We ran PBEsol on PbGe in P63mc and found that its volume is 31.4 Å³/atom.
We ran PBE+D3(BJ) on 1T-TiTe2 in P-3m1 and found that its density is 6.677 g/cm³, its mean distance to the nearest neighbour is 2.748 Å, its lattice constant a is 3.696 Å, its lattice constant c is 6.370 Å and its mean distance from the Ti site to its 6 nearest neighbours is 2.748 Å. Experimentally, TiTe2 (P-3m1) has a density of 6.34 g/cm³ (hexagonal) and a = 3.77, c = 6.49 Å (hexagonal).
We ran r2SCAN+SOC on ThB6 in Pm-3m (+1.6% (001) biaxial strain) and found that its volume is 10.2 Å³/atom. When unstrained ThB6 (Pm-3m) is measured, the volume is 9.94 Å³/atom (diffraction).
We ran PBE on Zn2Cd3MgO6 in Cm (+1.6% (001) biaxial strain, out-of-plane dimension fixed) and found that its mean distance to the nearest neighbour is 2.087 Å, its shortest distance from Zn to its first shell of neighbours is 1.992 Å and its longest distance from Zn to its first shell of neighbours is 2.065 Å.
When Sc3B5N8 in P3m1 is calculated with vdW-DF, the theoretical band gap is 0.00 eV.
We ran LDA+U on WNiCa2O6 in Fm-3m (fixed Sr2NiWO6 cell) and found that its largest spin moment on one atom is 1.669 μB. Experimentally, WNiCa2O6 (P21/c) has an ordered moment of 1.94 μB (for Ni, at 10 K, by neutron diffraction, on a powder).
We ran HSE06 on ScN in P63/mmc and found that its theoretical band gap is 1.43 eV. Measurements on ScN (Fm-3m) find a band gap of 0.9 eV.
We ran PET-MAD-S 1.6 (machine-learned potential) on ordered In0.125Ga0.625Al0.25As in Cm and found that its bulk modulus is 64 GPa.
When ordered PbHf0.5Ti0.5O3 in Pmm2 is calculated with PBE, the volume is 14.0 Å³/atom.
When Ni5PtSi3 in Amm2 is calculated with PBEsol, the theoretical band gap is 0.00 eV.
We ran PBE+D3(BJ) on WNbSe4 in P-6m2 (-3.6% (0001) biaxial strain) and found that its density of states within about 0.2 eV of the Fermi level is 0.531 states/eV per atom, its energy relative to the unstrained cell is 37.78 meV/atom and its mean in-plane stress, positive in tension is -8.621 GPa.
When CdZnO2 in R-3m is calculated with MACE-MPA-0 (machine-learned potential), the volume is 11.8 Å³/atom.
When WSTe in R3m (P = 2 GPa) is calculated with LDA, the volume is 19.6 Å³/atom.
We ran PBE on Zn2NiPd in Pmmm ([100], [001] shear strain component = +3.6%) and found that its density of states within about 0.2 eV of the Fermi level is 0.281 states/eV per atom, its mean Fermi velocity is 7.846 10⁵ m/s, its energy relative to the unstrained cell is 2.664 meV/atom and its shear stress is 1.924 GPa.
We ran PBE on SnSb in P4/mmm (+1.5% uniaxial strain along [110]) and found that its mean transverse strain is -0.693 %.
We ran PBE on ordered LiBr0.75Cl0.25 in Pm-3m ([001], [110] shear strain component = +2.25%) and found that its mean electron effective mass is 0.38 m_e.
When In5NSb4 in R3m is calculated with PBE, the density of states within about 0.2 eV of the Fermi level is 0.189 states/eV per atom.
When AlGa2N3 in P3m1 (+3% (0001) biaxial strain) is calculated with MACE-MPA-0+D3(BJ) (machine-learned potential), the lowest optical phonon at the zone centre (negative if imaginary) is 116.1 cm⁻¹.
When GaNaSe2 in I-42d is calculated with r²SCAN, the mean electron effective mass is 0.24 m_e.
We ran MACE-MPA-0 (machine-learned potential) on Mn3Co3Pt2 in P4mm (+1% biaxial strain in the (001) plane) (remark: not the ground state) and found that its volume is 13.2 Å³/atom.
When In3P2As in P3m1 is calculated with B3LYP, the theoretical smallest direct gap is 0.933 eV.
When Ti2P4Te in P-6m2 is calculated with PET-MAD-S 1.6 (machine-learned potential) (remark: without LO-TO splitting), the highest zone-center phonon frequency is 475 cm-1.
When TaGaS2Se2 in Pm is calculated with LDA (remark: doubtful: it includes the strain energy of another functional's geometry), the formation energy is -0.69 eV/atom.
When B2 RuAl in Pm-3m is calculated with AM05, the elastic constant C44 is 142.9 GPa, the Poisson's ratio (Hill average) is 0.274, the longitudinal speed of sound in a polycrystal is 6.868 km/s, the transverse speed of sound in a polycrystal is 3.834 km/s and the elastic Debye temperature is 538.3 K. In experiments on it, the Poisson's ratio is 0.28 (polycrystal, experimental column of Table 8).